Computed values

formula  symmetry  system  method  remark  result  experiment
Pt3Cu  Pmmm  at 7.5 GPa  MEAM (force field)  without LO-TO splitting  highest phonon wavenumber at q = 0 (without LO–TO splitting) 203 cm⁻¹  -
Ge₂MgO₆Zn  R3  -  rigid-ion Morse (force field)  -  average volume per atom 9.8 Å^3/atom  -
GeO₈Sn₃  Pmmm  -  MACE-MPA-0 (machine-learned potential)  doubtful: it relaxed to a cell whose proportions differ from the given one's by over 8%  average volume per atom 10.6 Å^3/atom  -
FeIr₂Ni  P6̄m2  -  DFT-PBE  -  electronic density of states near the Fermi level (within about 0.2 eV) 1.218 states/eV per atom; mean magnitude of the group velocity on the Fermi surface 2.913 10⁵ m/s; spin polarization P close to the Fermi level 38.16 %; largest single-site spin moment (m_max) 2.103 Bohr magnetons  -
rock-salt NZr  Fm3̄m  -  RPBE  -  average volume per atom 12.3 Å^3/atom  volume 11.99 Å³/atom (diffraction)
GdPd₃  Pm3̄m  -  DFT-r2SCAN  -  net spin moment 1.81 Bohr magnetons per atom  saturation moment per atom 1.75 μB (cubic AuCu3 type, 1.8 K, isothermal magnetisation)
HfSn3O8  Cmmm  -1% biaxial strain in the (001) plane  mBJ  -  calculated band-gap energy 3.48 eV  -
AlAs₂In  F4̄3m  on the lattice of InAlP2  DFT-PBE  -  orientationally averaged effective hole mass (harmonic average) 0.216 m0  -